First-principles data

Q: What does DFT-PBEsol give for tetragonal PbTiO3 (space group P4mm) (-3% biaxial strain in the (001) plane)?
A: The calculated bandgap energy is 1.72 eV.

Q: What does hybrid DFT (HSE06) give for TiSiO4 (space group Cmmm, No. 65) (ε_biax = +0.8% in the (001) plane)?
A: The calculated bandgap energy is 2.65 eV.

Task: estimate the RPBE result for CdAl (space group R-3m, No. 166).
Answer: calculated bandgap energy 0.00 eV

Q: What does GW (G0W0 from LDA) give for SnSiO4 (space group F-43m, No. 216) (P = 1.5 GPa)?
A: The calculated bandgap energy is 6.30 eV.

Q: What does DFT-PBEsol give for Hf3V5N8 (space group Pmm2)?
A: The calculated bandgap energy is 0.00 eV.

Task: estimate the PBE+D3(BJ) result for GaAlS3 (space group R-3c, No. 167).
Answer: calculated bandgap energy 1.28 eV

Q: What does DFT (LDA) give for ThCu2Sn2 (space group P4/nmm, No. 129)?
A: The calculated bandgap energy is 0.00 eV.

Task: estimate the DFT-PBEsol result for a sheet of ScBCO.
Answer: calculated bandgap energy 0.41 eV

Q: What does PBE0@PBE give for alpha-GaAsO4 (biaxially strained by +3% in the (11-20) plane, cell otherwise fixed)?
A: The calculated bandgap energy is 5.54 eV.

Q: What does DFT-PBE give for Mn2PAs (space group Pmn21) (-1.5% biaxial strain in the (001) plane)?
A: The calculated bandgap energy is 0.00 eV.

When NiS (P63/mmc) is measured, the band gap is 0.15 eV (hexagonal NiAs-type, low-temperature phase, single crystal, optical reflectivity).
Task: estimate the hybrid DFT (HSE06) result for alpha-NiS.
Answer: calculated bandgap energy 0.00 eV

Q: What does HSE03 give for La2O2Se (space group P-3m1, No. 164)?
A: The calculated bandgap energy is 3.24 eV.

Q: What does LAK give for KSn2AsF2 (space group P-6m2, No. 187) (P = 2 GPa) (remark: doubtful: the gap is so narrow that the bands may be crossed or inverted)?
A: The calculated bandgap energy is 0.12 eV.

Experiment gives KTa0.5Nb0.5O3 (alloy) a band gap of 3.6 eV.
Task: estimate the HSE06@PBE result for K2TaNbO6 (space group Pm, No. 6).
Answer: calculated bandgap energy 3.77 eV

Q: What does PW91 give for GeSi2O6 (space group C222, No. 21)?
A: The calculated bandgap energy is 4.69 eV.

Q: What does DFT (r2SCAN) give for Li2ZrMoO6 (space group R3, No. 146) (P = 7.5 GPa)?
A: The calculated bandgap energy is 3.00 eV.